Simulation summary

compound; symmetry; method; result; experiment
CsNi2Se2; Cmmm; r²SCAN; E_f -0.63 eV/atom; -
cubic BaSnO3; -; HSE; assured hole DOS mass mdh calculated with the HSE06 hybrid functional 5.17 mₑ; -
Th2PaPt4; P-1; r²SCAN; "calculated density 15.84 g/cc; energy relative to the most stable decomposition products 37 meV/atom; E_coh per atom 7.06 eV/atom; electronic DOS g(EF) 0.77 per eV per atom"; -
DyBO3; P212121; r²SCAN; "dh 0.0 pC/N; maximum shear piezoelectric coefficient 4.0 pC/N; max. thickness-shear k² 1.2 %"; -
AlGe2Se; P-3m1; optB86b-vdW; E_f -0.37 eV/atom; -
NaNbN2; Pna21; r²SCAN; E_f -1.00 eV/atom; -
Nb3Te; Pm-3n; r²SCAN with the coupling to phonons; electronic heat capacity coefficient γel (r2SCAN functional) 7.77 mJ/(mol K²); -
vulcanite CuTe; -; r²SCAN+rVV10; cell volume per atom 22.7 Å³/atom; volume = 21.37 Å³/atom (diffraction)
Li4HgP2; R3m; GGA-PBEsol; "proportion of the expansion from γ > 0 modes offset by γ < 0 modes at 300 K in PBEsol 0.0 %; 0 K bulk modulus × (average linear CTE at 300 K)² from PBEsol 36.1 J/(m³ K²)"; -
Ba2Sc2O5; Pbam; r²SCAN; E_f -3.42 eV/atom; -
BaGaH; R-3m; r²SCAN; magnetic moment per atom 0.00 μB/atom; -
BiBF6; Cm; a learned potential, which relaxed it where DFT didn't; "MLIP-relaxed volume 14.42 Å³/atom; ML-potential formation energy at its own relaxed geometry -2.687 eV/atom; energy above hull after MLIP-only relaxation 32 meV/atom"; -
KClO2; Cmcm; r²SCAN; cell volume per atom 17.9 Å³/atom; volume = 18.07 Å³/atom (293 K, diffraction)
Na2SrGeO4; Cmc21; r²SCAN; low-frequency dielectric constant 12.4; -
ScPO4; Cmcm; r²SCAN+D4; theoretical bandgap 4.03 eV; ScPO4 (I41/amd): band gap = 7.2 eV
Cu3TeI; P-3m1; r²SCAN+rVV10; magnetic moment per atom 0.00 μB/atom; -
Li2Zn5; P6/mmm; r²SCAN+rVV10; "current spin polarization P (majority minus minority) 0.0 %; RMS Fermi velocity vF,rms 10.55 10⁵ m/s; smallest principal value of the plasma frequency tensor 6.61 eV; ρλ product 12.3 10⁻¹⁶ Ω m²; best-axis ρλ product 12.2 10⁻¹⁶ Ω m²; (ρλ)_max (worst axis) 12.4 10⁻¹⁶ Ω m²"; -
B1 HfC; -; r²SCAN; "r2SCAN electron-phonon resistivity at 300 K in the lowest-resistivity direction 12.98 micro-ohm cm; resistivity anisotropy ρ_max/ρ_min (r2SCAN) 1; phonon-limited electrical resistivity at 77 K from the Ziman formula 0.96 micro-ohm cm; phonon-limited (1/ρ)(dρ/dT) at T = 300 K from r2SCAN 0.51 % per K; Drude relaxation time at 300 K (r2SCAN) 27.9 fs; r2SCAN plasma frequency 3.67 eV"; -
ordered LiMg1.5Hg1.5; P63/mcm; r²SCAN+rVV10; magnetic moment per atom 0.00 μB/atom; -
TiNF; Pbcm; DD-r²SCANH; theoretical bandgap 2.18 eV; -
BaSrMg4N4; P-3m1; r²SCAN; "calculated density 4.18 g/cc; energy relative to the most stable decomposition products 37 meV/atom; E_coh per atom 3.79 eV/atom"; -
Rb2Sr(TeO3)2; R-3; PBEsol, Reuss's bound at 300 K; PBEsol Reuss bulk modulus KR at 300 K 29.3 GPa; -
SbCOI3; P4mm; HSE; theoretical bandgap 0.45 eV; -
Li4Cu2AlSn; P-4m2; r²SCAN; cell volume per atom 14.4 Å³/atom; -